Computed values

Compound & Symmetry & Case & Method & Remark & Result & experimental value \\
\hline
La5Zn3 & P63/mcm, no. 193 & - & SevenNet-0 (machine-learned potential) & - & ΔEf -0.22 eV/atom & - \\
Hf4CoP & P4/mcc, no. 124 & -1.5% uniaxial strain parallel to [001] & PBEsol & - & volume 17.2 Å3/atom & - \\
Sr2N & R-3m, no. 166 & cell parameters taken from Ba2N & rev-vdW-DF2 & - & electronic DOS in a window of about ±0.2 eV centered on the Fermi energy 0.322 states/eV per atom; Fermi velocity averaged over the Fermi surface 4.824 10⁵ m/s & - \\
Mo3WO12 & Cm, no. 8 & - & r2SCAN+rVV10 & doubtful & harmonic average of the effective mass of holes over crystal directions 1.700 mₑ & - \\
SnGeSi3 & Imm2, no. 44 & - & r2SCAN & - & volume 23.2 Å3/atom & - \\
NaAg3C4N4S4 & P1, no. 1 & - & PET-OMAD-S (machine-learned potential) & - & Voigt–Reuss–Hill shear modulus 7.23 GPa; VRH-averaged elastic modulus E 19.50 GPa; Poisson's ratio from the Hill-averaged bulk and shear moduli 0.348; vL (polycrystal) 3.074 km/s; transverse wave speed cT in a polycrystalline solid 1.484 km/s; elastic Debye temperature θD 188.5 K & - \\
CuAs2O6 & P-1, no. 2 & - & WC & - & largest local magnetic moment (spin contribution) 0.560 Bohr magnetons & - \\
ZrSn2S6 & P-3m1, no. 164 & - & rev-vdW-DF2 & without LO-TO splitting & highest optical phonon frequency at Γ 347 1/cm & - \\
Pb3CdSe4 & P4/mmm & -4.5% uniaxial strain along [110] & r2SCAN & - & mean transverse normal strain 0.578 % & - \\
Ta2VFe3 & R-3m & +1.5% biaxial strain in the (0001) plane & r2SCAN & doubtful & net magnetization 0.94 Bohr magnetons per atom & - \\
Fe5Ge2 & Ibam, no. 72 & - & PBEsol & - & net magnetization 1.28 Bohr magnetons per atom & - \\
chalcopyrite AgAlSe2 & I-42d, no. 122 & -1.6% uniaxial strain parallel to [110] & r2SCAN & - & volume 24.5 Å3/atom & unstrained AgAlSe2 (I-42d): volume = 23.83 Å³/atom (diffraction) \\
Co4Pt5In & P4/mmm, no. 123 & - & LDA & - & volume 13.4 Å3/atom & - \\
CaPdAu & Imma, no. 74 & - & HSE06 & - & computed band gap 0.00 eV & - \\
TiNi5 & Cmmm, no. 65 & - & PBEsol & - & softest optical mode frequency at q = 0 (negative if unstable) 186.7 1/cm & - \\
La2FeIr4Si3 & P-4m2, no. 115 & - & PBEsol & not the ground state & elastic constant C13 134.7 GPa; elastic constant C33 259.6 GPa; elastic constant C44 74.34 GPa; largest local magnetic moment (spin contribution) 2.370 Bohr magnetons; Poisson's ratio from the Hill-averaged bulk and shear moduli 0.323; vL (polycrystal) 4.882 km/s & - \\
IrMn & P4/mmm, no. 123 & - & PBEsol & doubtful & magnetocrystalline anisotropy energy (MAE, easy axis positive) 0.322 meV atom⁻¹; uniaxial magnetocrystalline anisotropy constant Ku (positive for easy axis) 4.073 MJ/m³ & - \\
C12H36Cl12O6S6Tc3 & P-1, no. 2 & - & r2SCAN & - & computed band gap 1.93 eV & - \\
Ga2Al2BAs5 & R3m & -3.6% uniaxial strain along [0001] & SevenNet-0 (machine-learned potential) & - & volume 21.1 Å3/atom & - \\
LaPdInGa2 & Imm2 & - & PBEsol & - & volume 21.1 Å3/atom & - \\
AgScSiSe4 & I-4, no. 82 & - & r2SCAN-L & - & volume 26.1 Å3/atom & - \\
PtSn3S6Se2 & C2, no. 5 & - & SevenNet-l3i5 (machine-learned potential) & - & softest optical mode frequency at q = 0 (negative if unstable) 55.84 1/cm & - \\
BAlSb2 & Cm, no. 8 & - & PBEsol & - & ΔEf 0.44 eV/atom & - \\
C6H14N4O4Te2 & P-1, no. 2 & - & HSE06+D3(BJ) & - & computed direct band gap 2.700 eV & - \\